Simulation summary

At the PET-OMat-S+D3(BJ) (machine-learned potential) level, ordered BiSbSe1.5S0.5Te (space group Pm) shows a volume of 28.7 Å³/atom.
At the MACE-MPA-0+D3(BJ) (machine-learned potential) level, ordered Sc3Ta0.5Nb0.5O7 (space group C2) shows a highest zone-centre vibration of the computed cell of 915.0 cm⁻¹.
Experiment gives Ti2N (I41/amd) a = 4.14, c = 8.805 Å (diffraction). According to DFT-PBEsol, delta′-Ti2N (space group I41/amd) has a lattice constant a of 4.106 Å and a lattice constant c of 8.775 Å.
According to MACE-MPA-0 (machine-learned potential), a neutral O interstitial in NbSiC2 (space group R3m) (28-atom cell, from the pure elements) (remark: doubtful: it relaxed to a cell whose proportions differ from the given one's by over 8%) has a formation energy of -0.71 eV.
According to DFT-PBE, tetragonal lanthanum carbide has a density of states within about 0.4 eV of the Fermi level of 0.327 states/eV per atom.
According to DFT-PBE, Sb2SeTe2 (space group Cm) has a lowest optical phonon at the zone centre (negative if imaginary) of 31.98 cm⁻¹.
When InSe (layered, R3m) is measured, the electron affinity is 4.45 eV (few layers). At the PBE+D3 level, a 2D sheet of β-indium(II) selenide (1 ML) shows an electron affinity of 4.23 eV.
At the DFT-r2SCAN level, the (11-20) surface of CdMnTe2 (space group P3m1) (9.0 Å film) (remark: not the ground state) shows a largest spin moment on one atom of 4.433 μB.
At the PET-OMat-S (machine-learned potential) level, Pt4PdLa (space group Cmmm) shows a shear modulus (Hill average) of 66.62 GPa, a Young's modulus (Hill average) of 175.8 GPa, a highest zone-centre vibration of the computed cell of 234.5 cm⁻¹, an energy of mixing from LaPd5 and LaPt5 in the P6/mmm structure of 6.100 meV/atom, a Poisson's ratio (Hill average) of 0.320 and a longitudinal speed of sound in a polycrystal of 4.094 km/s.
In the lab, PbSe (Fm-3m) shows a smallest direct gap of 0.29 eV (rocksalt, 300 K, direct). According to DFT-HSE06, B1 lead monoselenide has a theoretical smallest direct gap of 0.844 eV.
According to DFT-PBE, a neutral Va_S center in a sheet of WS2 (tungsten(IV) sulfide) (+1.2% in-plane biaxial strain, 36-atom supercell) has an ionization energy of 5.65 eV.
At the DFT (LDA) level, AuScSi (space group P-6m2) (remark: doubtful: the average over energy may be far from the value at the Fermi level itself, and can even change the other way) shows a density of states within about 0.4 eV of the Fermi level of 0.457 states/eV per atom.
At the MACE-MPA-0 (machine-learned potential) level, Nb2YLaO8 (space group P2) shows a transverse speed of sound in a polycrystal of 3.145 km/s and an elastic Debye temperature of 441.2 K.
According to DFT (LDA), Th3Y (space group Pm-3m) (remark: doubtful: it includes the strain energy of another functional's geometry) has an energy of mixing from Th and Y in the Fm-3m structure of 48.29 meV/atom.
According to DFT-PBEsol, CsCl-type MgAu(110) surface (film thickness 13.8 Å) has a surface energy of 0.97 J/m2.
According to PET-MAD-S 1.6 (machine-learned potential), a Cd_Ga center in ordered In0.5Ga0.25Al0.25As (space group Pmm2) (1/4 substitution) has a substitution energy of 0.71 eV.
According to DFT-r2SCAN, HfTiSi2 (space group P21/m) has a shortest distance between two atoms of 2.406 Å.
At the DFT-PBE level, a neutral Va_Cu center in L1₁-ordered CuPt (32-site supercell) shows a density of states within about 0.4 eV of the Fermi level of 0.537 states/eV per atom.
According to WC, the (100) surface of MnVO4 (space group Pmn21) (7.2 Å film) has a net magnetic moment of 0.66 μB/atom.
At the DFT-PBEsol level, a neutral Va_N center (site 1 of 3) in AlGa5N5P (space group R3) (24-site supercell) (remark: doubtful) shows a net spin moment of the cell of 0.054 μB and a largest spin moment on one atom of 0.006 μB.
At the DFT-PBEsol level, a thin (0001)-oriented layer of Sb (elemental antimony) (about 15 Å thick, with bismuth in place of the outermost antimony) shows a work function of 3.72 eV.
At the DFT-r2SCAN level, a thin (010)-oriented layer of TiSi (titanium monosilicide) (approximately 7 Å thick) shows a density of states within about 0.2 eV of the Fermi level of 0.600 states/eV per atom.
According to DFT-PBEsol, WVSi (space group P-62m) has a formation energy of -0.31 eV/atom.
At the DFT-r2SCAN level, InMo3Se3(0001) surface (space group P63/m) (film thickness 8.9 Å) (remark: doubtful: it includes the strain energy of another functional's geometry) shows a surface energy of 0.94 J/m2.
At the AM05 level, Au substituting for Cd in ZnCdGe2P4 (space group I-4) (1 in 4) (remark: doubtful: it includes the strain energy of another functional's geometry) shows a substitution energy of 0.55 eV.
According to DFT (LDA), Al2CoRu(110) surface (space group Fm-3m) (film thickness 8.2 Å) has a theoretical band gap of 0.00 eV.
At the DFT-PBEsol level, TiW2Ta2C5 (space group I4/mmm) shows a bulk modulus of 347 GPa.
According to DFT-PBEsol, GeBi2Se2Te2(10-11) surface (space group R-3m) (film thickness 7.1 Å) has a mean distance to the nearest neighbour of 2.759 Å, a distance between the film's outermost nuclei of 7.780 Å and a shortest distance between two atoms of 2.498 Å.
At the DFT-r2SCAN level, ordered CdS0.5Se0.25Te0.25(010) surface (space group Cm) (film thickness 6.4 Å) shows a mean distance to the nearest neighbour of 2.556 Å, a distance between the film's outermost nuclei of 5.065 Å and a shortest distance between two atoms of 2.459 Å.
At the HSEsol level, ordered Cd0.5Hg0.5Se0.5Te0.5(11-20) surface (space group P3m1) (film thickness 6.8 Å) shows a theoretical band gap of 2.02 eV.
According to DFT-PBE, a thin (100)-oriented layer of CoLaSi (slab thickness of about 8 Å, indexed in the ordered cell, Si atoms nearest the surface replaced with Ga) has a work function of 3.19 eV.
At the DFT-PBE level, Ti2CN (space group P4/mmm) shows a density of states within about 0.4 eV of the Fermi level of 0.306 states/eV per atom.